Crystal & Symmetry & Case & observed & Method & Remark & Result \\
\hline
ordered In0.75Al0.25N & P3m1 & - & - & DFT-r2SCAN & - & lattice constant a 3.430 Å; c lattice constant 11.21 Å \\
SnSi3Ge4 & C2 & Ga substituting for Si (site 3 of 3), 1 in 12 & - & DFT-PBE & doubtful: it includes the strain energy of another functional's geometry & substitution energy E_sub 0.00 eV \\
AlMn2Zn(110) surface & P4/mmm & 7.7 Å thick layer & - & revPBE & - & DOS within ~0.2 eV of E_F 0.844 states/eV per atom; spin polarization near the Fermi level -29.01 %; maximum site-projected spin moment 3.185 μB \\
MnP-type GePt(001) surface & Pnma & 9.1 Å thick layer & - & DFT-r2SCAN & - & mean nearest-neighbor separation 2.484 Å; vertical distance between the film's topmost and bottommost nuclei 8.375 Å; minimum interatomic distance 2.447 Å \\
AlGa3Li4O8 & P1 & - & - & DFT-r2SCAN & - & directionally averaged hole effective mass (harmonic mean) 1.306 m_0; E_mix (ref. LiGaO2 and LiAlO2, both Pna21) 1.848 meV per atom \\
Li2O(110) surface & Fm-3m & 4.9 Å thick layer & bulk Li2O (Fm-3m): band gap 8.0 eV & PW91 & - & calculated band-gap energy 2.98 eV \\
rutile VO2 & P42/mnm & - & volume 9.77 Å³/atom (diffraction) & DFT-PBE & - & cell volume per atom 10.0 Å³ per atom \\
ordered Sn0.5Ge0.5O2 & - & (001)-oriented slab, ~8 Å slab cut parallel to {101} of the tetragonal parent structure, with Se occupying the outermost O sites & - & LAK & - & calculated minimum vertical band gap 0.839 eV \\
α-BiLi(110) surface & - & 14.2 Å thick layer & - & DFT-PBEsol & - & vacuum work function 3.90 eV \\
CuLaOSb(100) surface & P4/nmm & 4.1 Å thick layer & - & DFT-PBE & - & surface energy σ 0.59 J/m² \\
F6Li2Sn & P-31m & - & - & DFT-PBE & - & formation energy per atom -2.73 eV per atom \\
Al4GaInN6 & Cm & H_i^{0} center, cell size N_atoms = 36 & - & DFT-PBEsol & - & maximum host-atom displacement 0.391 Å \\